Simulation summary

[r2SCAN] orthorhombic Ag-Cu-Sn compound AgCu5Sn2 (space group Pmm2), +1.6% biaxial strain in the (001) plane (remark: doubtful: the k-mesh, or the interpolation on it, may be too coarse): strain-induced change in total energy = 3.768 meV per atom
[r2SCAN] cubic Cs2TlNiF6 (cesium thallium nickel fluoride) (space group Fm-3m): maximum spin magnetic moment on a single atom = 1.620 μB
[MEAM (force field)] tetragonal Mn-Fe-Co-Ni compound MnFeCo3Ni3 (space group P-4m2): atomic volume = 11.3 Å^3/atom
[PBEsol] half-Heusler PtTiGe (space group F-43m) (remark: without LO-TO splitting): highest Γ-point phonon frequency = 248 cm-1
[PBE] orthorhombic ZrGeO4 (space group Cmmm) (remark: doubtful): low-frequency dielectric constant = 26.8
[PBE] In4BP5 (space group Cm), -1% biaxial strain in the (001) plane: hole effective mass (harmonic mean over directions) = 0.123 m_e, strain-induced change in total energy = 1.781 meV per atom, average of the two in-plane principal stresses (tension taken as positive) = -1.201 GPa
[PBE] orthorhombic RbTeSeO6 (space group Imma), on the lattice of CsTeSeO6: density of electronic states g(E) within roughly 0.4 eV on either side of the Fermi level = 0.095 states/eV per atom
[optB86b-vdW] rock-salt NbC (space group Fm-3m): atomic volume = 11.2 Å^3/atom; vs experimental value: volume = 11.16 Å³/atom (diffraction)
[PBEsol] orthorhombic AgSeVO5 (space group Pbcm), -0.75% biaxial strain in the (100) plane: a = 4.008 Å, lattice parameter b = 20.21 Å, lattice parameter c = 5.216 Å, crystal density = 4.996 g/cm3, average distance from each atom to its closest neighbor = 1.776 Å, shortest V–X distance (X in the first shell) = 1.618 Å
[SevenNet-l3i5 (machine-learned potential)] Zn2SiO4 (space group Fd-3m): atomic volume = 10.1 Å^3/atom; vs experimental value: Zn2SiO4 (R-3): volume = 12.46 Å³/atom (diffraction)
[PBEsol] triclinic Ga2Ag2SeS3 (space group P1), +2.4% biaxial strain in the (001) plane: atomic volume = 22.4 Å^3/atom
[PBEsol] tetragonal Ca2AlTaO6 (calcium aluminum tantalum oxide) (space group P4/mmm): formation energy from the elements = -3.11 eV/atom